Calculated properties

## orthorhombic barium dititanate in #62
SOGGA11 results
theoretical E_gap: 2.98 eV
observed: BaTi2O5 (C2): band gap = 3.4 eV (single crystal, optical absorption edge)

## trigonal Co₇Fe₂ in #162
MACE-MPA-0 (machine-learned potential) results
ΔHf: 0.04 eV per atom

## orthorhombic SnFeNa₂S₄ in #42, fixed Ag₂FeSnS₄ cell
LDA results
magnetic moment: 0.00 μB/atom

## CO2-III in Cmce
M11 results
theoretical E_gap: 13.65 eV

## trigonal Zn₅MgSe₂Te₄ in #156
r²SCAN results
cell volume per atom: 27.4 Å3/atom

## tetragonal Ga₂PtFe in #123
SevenNet-0 (machine-learned potential) results
bulk modulus B0: 114 GPa

## Ti3MoRu3Co in P4mm, +1% biaxial strain in the (100) plane
HSE results
density of electronic states g(E) within roughly 0.2 eV on either side of the Fermi level: 0.282 states/eV per atom
spin polarisation of the electronic states near the Fermi level: 8.85 %
largest single-site spin moment (m_max): 1.991 Bohr magnetons

## orthorhombic Al₅Pt₃ in #65
r²SCAN results
density of electronic states g(E) within roughly 0.2 eV on either side of the Fermi level: 0.238 states/eV per atom

## rhombohedral WScMg₂O₆ in #146, ordered, space group R3, 25% unlike pairs
PET-OMat-S (machine-learned potential) results
E − E(R3 order, 100% unlike pairs): 0.884 meV per atom

## orthorhombic NiRh₂Cs₂S₄ in #69
r²SCAN results
magnetic moment: 0.22 μB/atom

## Rh5Pt in Cmmm
GGA-PBEsol results
density of electronic states g(E) within roughly 0.2 eV on either side of the Fermi level: 1.406 states/eV per atom
Voigt–Reuss–Hill shear modulus: 162.8 GPa
modulus of elasticity (Hill average): 412.4 GPa
VRH Poisson's ratio: 0.267
aggregate compressional wave velocity VP: 5.988 km/s
transverse elastic wave velocity in the polycrystal: 3.376 km/s

## monoclinic C₄H₁₂Cl₂PtS₂ in #14
r²SCAN+D3(BJ) results
me*: 1.30 m₀

## Mg3Ga3Si2SbO14 in P321
revTPSS results
me*: 0.35 m₀

## tetragonal Cd₂Co₂AuRhTa₂ in #115, biaxially strained by +1% in the (110) plane
GGA-PBEsol results
magnetic moment: 0.13 μB/atom

## tetragonal Co₂RhMgC in #123, biaxially strained by +2.25% in the (001) plane
GGA-PBEsol results
density of electronic states g(E) within roughly 0.2 eV on either side of the Fermi level: 0.650 states/eV per atom
spin polarisation of the electronic states near the Fermi level: -61.50 %
largest single-site spin moment (m_max): 0.543 Bohr magnetons
E_MAE (easy axis > 0): -0.046 meV per atom
E_MCA/V (easy axis positive): -0.634 MJ/m³
orbital magnetic moment μL of the most magnetic species: 0.004 Bohr magnetons

## A15 IrNb₃, -0.5% strain applied along the [111] axis
PET-OMAD-S (machine-learned potential) results
cell volume per atom: 16.7 Å3/atom
observed: unstrained IrNb3 (Pm-3n): volume = 16.92 Å³/atom (diffraction)

## rhombohedral AlMo₃Nb₃Hf in #146
MACE-MPA-0 (machine-learned potential) results
cell volume per atom: 17.2 Å3/atom

## monoclinic copper(II) hexafluorozirconate in #13
GGA-PBEsol results
theoretical E_gap: 0.00 eV

## tetragonal magnesium acetylide in #136
MGGAC results
median optical excitation energy: 7.601 eV

## CaMn2O5 in Pmmn, +3% uniaxial strain along [001]
PBEsol+U results
magnetic moment: 0.00 μB/atom

## rhombohedral ZnCuNiY in #160
r²SCAN results
density of electronic states g(E) within roughly 0.2 eV on either side of the Fermi level: 0.540 states/eV per atom
mean carrier speed at the Fermi energy: 5.452 10⁵ m/s

## monoclinic MoPtSe₄ in #12
rev-vdW-DF2 results
remark: without LO-TO splitting
highest-frequency Γ mode without LO–TO splitting: 236 cm^-1

## GeBr4 in I-42m
rVV10 results
harmonic average of the effective mass of holes over crystal directions: 1.413 m₀

## orthorhombic Ge₂Te in #63
LDA results
ΔHf: 0.03 eV per atom